DFT results

| formula | symmetry | system | method | remark | result | experiment |
|---|---|---|---|---|---|---|
| monoclinic RbCsTl2BrCl3 | Pm | - | r2SCAN meta-GGA | - | electron band mass 0.50 m_0 | - |
| TiOsIrAl | F-43m | - | PET-OMAD-S+D3(BJ) (machine-learned potential) | - | E_form -0.86 eV/atom | - |
| monoclinic Mg2Cd2Te3S | Pm | - | HSE06 hybrid DFT | doubtful: it includes the strain energy of another functional's geometry | mixing energy relative to MgCdTe2 and MgCdS2 in the Pm structure 0.672 meV/atom | - |
| 1T-niobium ditelluride | - | uniaxial strain ε = +0.75% along [11-20] | r2SCAN+rVV10 | - | electronic density of states near the Fermi level (within about 0.2 eV) 0.636 states/eV per atom; average band velocity magnitude at E_F 4.492 10⁵ m/s; ΔE vs. the undeformed cell 0.476 meV/atom; σ_uniaxial (tensile > 0) 0.723 GPa | - |
| monoclinic Rb2ThBr2I4 | C2/m | - | TASK | doubtful | directionally averaged hole effective mass (harmonic mean) 1.434 m_0 | - |
| trigonal Fe2Ga3 | P-3m1 | - | MS-PBEl | doubtful: it includes the strain energy of another functional's geometry | E_form -0.18 eV/atom | - |
| tetragonal Co2NiAl3 | P4/mmm | - | MACE-MPA-0 (machine-learned potential) | without LO-TO splitting | highest-frequency Γ mode without LO–TO splitting 350 cm^-1 | - |
| SiC | P42/mnm | -3% uniaxial strain along [100] | PET-MAD-S 1.6 (machine-learned potential) | - | ΔE vs. the undeformed cell 9.044 meV/atom; σ_uniaxial (tensile > 0) -8.861 GPa | - |
| ZrCuAg2 | I4/mmm | - | DFT-LDA | - | lowest optical phonon frequency at Γ (imaginary shown as negative) 136.7 cm^-1 | - |
| orthorhombic V2CuS4 | Imm2 | under 20 GPa pressure | OFR2 | - | electronic density of states near the Fermi level (within about 0.2 eV) 0.600 states/eV per atom | - |
| tetragonal NaCuMgSnSe4 | I-4 | - | HSE06 hybrid DFT | - | electron band mass 0.18 m_0 | - |
| tetragonal Cs5CuO2Te | P4/mmm | - | MACE-MPA-0 (machine-learned potential) | - | average volume per atom 38.8 Å^3/atom | - |
| Ba4P2IBr | P2/m | - | PBEsol+D3 | doubtful | directionally averaged hole effective mass (harmonic mean) 1.191 m_0 | - |
| trigonal Mg3Cd3S4Te2 | P3m1 | - | r2SCAN meta-GGA | - | electron band mass 0.20 m_0 | - |
| cubic Be4Te3O | P-43m | - | HSE06 hybrid DFT | - | lowest optical phonon frequency at Γ (imaginary shown as negative) 105.2 cm^-1 | - |
| hexagonal InFeO3 | P63/mmc | at 3 GPa | DFT (PBEsol) | not the ground state; doubtful | average volume per atom 11.0 Å^3/atom | InFeO3 (P63/mmc) at ambient pressure: volume = 11.67 Å³/atom (296 K, diffraction) |